Simulation summary

HSE06@PBE predicts that Ge₃Si₃N₈ (space group P6̄, hexagonal) ((0001) plane strained biaxially by -2.25%, remaining dimensions unchanged) has a calculated bandgap of 5.00 eV.
DFT (PBE) gives InGaN2 (space group R-3m) (on the lattice of InAlN2) a wavenumber of the lowest-lying optical phonon at the Brillouin zone centre (negative if imaginary) of 140.5 1/cm.
DFT (PBEsol) predicts that TaVO₅ (space group Cmcm, orthorhombic) has a calculated bandgap of 0.96 eV.
In the lab, WO3 (P4/nmm) shows a volume of 13.83 Å³/atom (diffraction). PET-OMat-S (machine-learned potential) gives alpha-WO₃ (space group P4/nmm, tetragonal) an average volume per atom of 14.3 Å³ per atom.
LAK gives cubic CaZrO3 (space group Pm-3m) an electron band mass of 0.55 m_0.
Measurements on ScN (Fm-3m) find a bulk modulus of 221 GPa (powder, synchrotron XRD in a diamond anvil cell to 53.9 GPa). DFT-LDA gives ScN (space group Fm3̄m, cubic) a K_0 of 230 GPa.
WC gives K₂BaGeO₄ (space group I4̄, tetragonal) a formation energy per atom of -1.99 eV/atom.
DFT (PBE) gives Al5Ga3N8 (space group P-4) (-3.6% biaxial strain in the (100) plane, other dimensions held) a calculated minimum direct energy gap of 3.300 eV.